With PBEsol+DMFT, we obtain for InMnVBr6 [P312] a largest screened d-shell local moment in the paramagnetic phase of 4.772 μB and a largest instantaneous d-electron local moment of 4.798 μB.
With TASK, we obtain for Ag$_{2}$GaAlO$_{4}$ [P$\bar{3}$m1] (remark: doubtful) a directionally averaged hole effective mass (harmonic mean) of 2.263 m_0.
Calculations on KYS$_{2}$ [R$\bar{3}$m] (under biaxial strain of +2% in the (11$\bar{2}$0) plane) with DFT-LDA yield a calculated bandgap energy of 1.98 eV. Experiment gives KYS2 (R-3m) a band gap of 4.01 eV (doped, band edge in photoluminescence excitation).
With GGA-PBEsol, we obtain for ZrW$_{3}$Ge$_{2}$ [I4mm] a bulk modulus B$_{0}$ of 155 GPa.
With r2SCAN+SOC, we obtain for NbV$_{2}$C$_{2}$ [R$\bar{3}$m] a formation energy per atom of -0.62 eV per atom.
Calculations on chalcopyrite CdSiAs$_{2}$ (shear strain of +3% between the [110] and [001] directions) with r²SCAN yield a calculated minimum direct band gap of 1.018 eV. When unstrained CdSiAs2 (chalcopyrite, I-42d) is measured, the band gap is 1.55 eV (at Γ).
Calculations on LaN [Fddd] (constrained to the LaO lattice) with optPBE-vdW yield a density of electronic states g(E) within roughly 0.4 eV on either side of the Fermi level of 0.385 states/eV per atom.
Calculations on PtAu3 [C2/m] (-2.4% biaxial strain in the (001) plane) with r2SCAN+SOC yield a density of electronic states g(E) within roughly 0.2 eV on either side of the Fermi level of 0.402 states/eV per atom and an average Fermi velocity of 7.502 10⁵ m/s.
Calculations on In$_{5}$As$_{2}$Sb$_{3}$ [Imm2] (under biaxial strain of -4.5% in the (001) plane) with PET-OMat-S (machine-learned potential) yield a frequency of the lowest Γ-point optical mode (negative values denote imaginary frequencies) of 29.77 cm⁻¹.
With r²SCAN, we obtain for Sr2AuO2F [R-3m] (remark: doubtful) a directionally averaged hole effective mass (harmonic mean) of 5.629 m_0.
Calculations on Cu2CdHfSe2Te2 [Fmm2] with GGA-PBEsol yield a calculated minimum direct band gap of 0.801 eV.
With r2SCAN+rVV10, we obtain for chalcopyrite CuInSe$_{2}$ [I$\bar{4}$2d] (+2.4% (110) biaxial strain, out-of-plane dimension fixed) a calculated bandgap energy of 0.00 eV. When unstrained CuInSe2 (chalcopyrite, I-42d) is measured, the band gap is 1.02 eV (300 K).
Calculations on CaHN [I4mm] with r²SCAN (remark: without LO-TO splitting) yield a top zone-centre optical mode of 3385 cm⁻¹.
With GGA-PBEsol, we obtain for In$_{4}$Al$_{2}$As$_{3}$Bi$_{3}$ [P3m1] (remark: without LO-TO splitting) a top zone-centre optical mode of 274 cm⁻¹.
Calculations on BeCd2Zn5Te8 [R3m] with GGA-PBEsol yield a bulk modulus B$_{0}$ of 48 GPa.
With HSE, we obtain for InB$_{3}$Sb$_{2}$As$_{2}$ [Amm2] (-4.5% (001) biaxial strain, out-of-plane dimension fixed) (remark: without LO-TO splitting) a top zone-centre optical mode of 673 cm⁻¹.
With PET-OMat-S (machine-learned potential), we obtain for Ta$_{4}$GeSn$_{3}$ [Cm] a frequency of the lowest Γ-point optical mode (negative values denote imaginary frequencies) of 59.49 cm⁻¹.
With HSE, we obtain for MgTaIr2 [Fm-3m] a density of electronic states g(E) within roughly 0.2 eV on either side of the Fermi level of 0.711 states/eV per atom and an average Fermi velocity of 3.814 10⁵ m/s.
Calculations on ZrCoNiSi$_{2}$ [I$\bar{4}$m2] (-2% [001] uniaxial strain) with r²SCAN yield an average volume per atom of 13.5 Å³ per atom.
With rVV10, we obtain for Rb2NaAgTiSe4 [C222] a directionally averaged hole effective mass (harmonic mean) of 0.873 m_0.
With GAM, we obtain for ZrTiGe$_{2}$O$_{8}$ [C222] an average volume per atom of 12.1 Å³ per atom.
Calculations on GaScIn2N4 [Cm] (-1% biaxial strain in the (100) plane) with MACE-MPA-0 (machine-learned potential) yield an average volume per atom of 11.7 Å³ per atom.
Calculations on Hf$_{2}$Ti$_{3}$Ir [R$\bar{3}$m] with r²SCAN yield a density of electronic states g(E) within roughly 0.2 eV on either side of the Fermi level of 1.253 states/eV per atom.
With r²SCAN, we obtain for zinc-blende CdTe [F-43m] (+2.25% shear strain between [110] and [001]) a mean distance to the closest neighbouring atom of 2.834 angstrom, a shortest center-to-vertex distance in the Te coordination polyhedron of 2.834 angstrom and a largest Te–ligand distance in the first coordination shell of 2.846 angstrom.
Calculations on MgAg2GeS4 [P-42m] with mBEEF yield an average volume per atom of 22.6 Å³ per atom.
Calculations on Al$_{6}$N$_{5}$P [P31m] with PET-MAD-S 1.6+D3(BJ) (machine-learned potential) yield a bulk modulus B$_{0}$ of 178 GPa.
With HISS, we obtain for CaIn$_{2}$SnO$_{6}$ [R3] (under biaxial strain of +1.5% in the (10$\bar{1}$0) plane) a calculated minimum direct band gap of 4.200 eV.
With MACE-MPA-0 (machine-learned potential), we obtain for NbMo4Pt2Cu [P-4m2] a frequency of the lowest Γ-point optical mode (negative values denote imaginary frequencies) of 48.39 cm⁻¹.
Calculations on WVMoCr [P4mm] with r²SCAN yield an average volume per atom of 14.0 Å³ per atom.
With GGA-PBEsol, we obtain for Cs$_{2}$HgGeCl$_{6}$ [Fm$\bar{3}$m] (remark: without LO-TO splitting) a top zone-centre optical mode of 236 cm⁻¹.
Calculations on Sn$_{2}$SeTe [Pmmn] with PET-OMat-S (machine-learned potential) yield a formation energy per atom of -0.36 eV per atom.
With PBE0-1/3, we obtain for m-HfO$_{2}$ (shear strain of +1.12% between the [001] and [010] directions) a calculated bandgap energy of 7.18 eV. Measurements on unstrained HfO2 (monoclinic, P21/c) find a band gap of 5.7 eV.